Q: What does r2SCAN+rVV10 give for AgNO2 (Imm2)?
A: The volume is 12.8 Å³ per atom.
Measurements on it find a volume of 14.10 Å³/atom (diffraction).

Task: estimate the r2SCAN result for Co2Sr5N4 (P4/ncc) (T/K = 300).
Answer: frequency below which heat is carried in 100 nm grains (50%) 49 cm-1 and frequency below which heat is carried in 100 nm grains (90%) 129 cm-1